When Fe<sub>3</sub>Al<sub>2</sub>Ge [P-3m1, No. 164] is calculated with WC, the volume per atom is 11.5 A^3/atom. When NiTi [P21/m] (+1% uniaxial strain along [100]) is calculated with HISS, the DOS near E<sub>F</sub> (about ±0.2 eV) is 0.266 states/eV per atom, the mean carrier speed at the Fermi energy is 4.443 10⁵ m/s, the energy difference ΔE with respect to the unstrained lattice is 0.531 meV per atom and the uniaxial tensile stress (negative in compression) is 1.379 GPa. We ran HSE06 on Mg2CuGaSe4 [I-42m] (+2.4% uniaxial strain along [110]) and found that its calculated bandgap energy is 2.16 eV. We ran LDA on Sc<sub>2</sub>S [P-3m1, No. 164] and found that its calculated bandgap energy is 0.00 eV. We ran r2SCAN+SOC on LaCu<sub>2</sub>B<sub>2</sub>C [I4/mmm, No. 139] and found that its volume per atom is 12.6 A^3/atom. We ran PBEsol+DMFT on L12 Fe<sub>3</sub>Pt [Pm-3m, No. 221] and found that its maximum dynamically screened moment of a d shell in the paramagnetic state is 2.281 Bohr magnetons and its largest instantaneous d-shell magnetic moment is 2.646 Bohr magnetons. We ran PET-MAD-S 1.6 (machine-learned potential) on Mg<sub>4</sub>ZnS<sub>2</sub>Te<sub>3</sub> [R3m, No. 160] and found that its volume per atom is 27.9 A^3/atom. When SrCa<sub>2</sub>Mg<sub>6</sub>N<sub>6</sub> [P-31m, No. 162] is calculated with PBEsol, the longitudinal sound velocity v<sub>l</sub> (polycrystalline) is 7.949 km/s, the transverse sound velocity v<sub>t</sub> of the polycrystalline aggregate is 4.827 km/s and the θ<sub>D</sub> from elastic constants is 667.4 K. We ran PET-OMAD-S (machine-learned potential) on Ba<sub>3</sub>Mg<sub>2</sub>ZnCu<sub>6</sub> [C2/m, No. 12] and found that its bulk modulus is 38 GPa. When CaLaAgCu [F-43m, No. 216] is calculated with PET-OMat-S (machine-learned potential), the G<sub>Hill</sub> is 21.47 GPa, the Young's modulus E in the Hill approximation is 55.92 GPa, the c<sub>11</sub> is 70.96 GPa, the c<sub>12</sub> is 35.34 GPa, the c<sub>44</sub> is 24.31 GPa and the Poisson's ratio from the Hill-averaged bulk and shear moduli is 0.303. We ran HSE06 on MgCd<sub>2</sub>ZnTe<sub>4</sub> [Cm, No. 8] and found that its ρ<sub>calc</sub> is 5.139 g/cm3, its mean nearest-neighbour distance is 2.743 Å, its lattice constant a is 16.87 Å, its lattice constant b is 4.538 Å, its c lattice constant is 7.874 Å and its lattice angle β of the conventional cell is 117.8 °. We ran MACE-MPA-0 (machine-learned potential) on Ti<sub>2</sub>VMoN<sub>2</sub> [Imm2, No. 44] (-2% strain applied along the [001] axis) and found that its energy difference ΔE with respect to the unstrained lattice is 1.594 meV per atom and its uniaxial tensile stress (negative in compression) is -2.147 GPa. We ran PBEsol on Sr4CdCuP2As2 [Pm] and found that its bulk modulus is 40 GPa. We ran r2SCAN+D3(BJ) on Zn2SnGeP4 [I-4] (+3.6% shear strain between [100] and [001]) and found that its lowest zone-center optical phonon frequency (negative if imaginary) is 91.75 cm⁻¹, its ⟨ε<sub>∞</sub>⟩ is 10.54 and its directionally averaged long-wavelength refractive index is 3.246. We ran PET-MAD-S 1.6 (machine-learned potential) on BaSrLa2Pt8 [Immm] (on the lattice of BaSrLa2Au8) (remark: without LO-TO splitting) and found that its highest Γ-point phonon frequency is 131 cm⁻¹. When M-yttrium tantalate (P = 1.5 GPa) is calculated with PBEsol, the calculated bandgap energy is 4.04 eV. Measurements on YTaO4 (C2/c) at ambient pressure find a band gap of 5.0 eV (transmittance). When B19 VPt is calculated with r²SCAN, the longest Pt bond length in the first coordination shell is 2.785 Å. When La2IrCuC [P4/mmm] is calculated with SevenNet-0 (machine-learned potential), the G<sub>Hill</sub> is 13.29 GPa, the Young's modulus E in the Hill approximation is 37.93 GPa, the c<sub>11</sub> is 100.5 GPa, the c<sub>12</sub> is 52.11 GPa, the c<sub>13</sub> is 68.78 GPa and the c<sub>33</sub> is 304.1 GPa. We ran PET-MAD-S 1.6 (machine-learned potential) on Li<sub>2</sub>CaSiS<sub>4</sub> [I-42m, No. 121] and found that its E<sub>form</sub> is -1.55 eV per atom. When CsRbAu<sub>2</sub>O<sub>4</sub> [Amm2, No. 38] is calculated with AM05 (remark: without LO-TO splitting), the highest Γ-point phonon frequency is 585 cm⁻¹. We ran PET-OMAD-S (machine-learned potential) on InAl<sub>2</sub>P<sub>3</sub> [Imm2, No. 44] (P = 2 GPa) and found that its volume per atom is 21.4 A^3/atom. When wurtzite magnesium selenide [P6<sub>3</sub>mc, No. 186] ((11-20) plane strained biaxially by +0.75%) is calculated with HSE06+BSE, the n at 589 nm including e–h interaction is 2.441. Experiment gives unstrained MgSe (phase not stated) a refractive index of 2.42 (at 589 nm). When ZrAlB4 [Pmma] (2 + 2 superlattice) is calculated with r²SCAN, the DOS near E<sub>F</sub> (about ±0.4 eV) is 0.153 states/eV per atom. When ZrWAlC [P-3m1, No. 164] is calculated with MACE-MPA-0 (machine-learned potential), the G<sub>Hill</sub> is 75.29 GPa, the Young's modulus E in the Hill approximation is 190.8 GPa, the c<sub>11</sub> is 223.9 GPa, the c<sub>12</sub> is 93.00 GPa, the c<sub>13</sub> is 92.22 GPa and the c<sub>33</sub> is 228.2 GPa.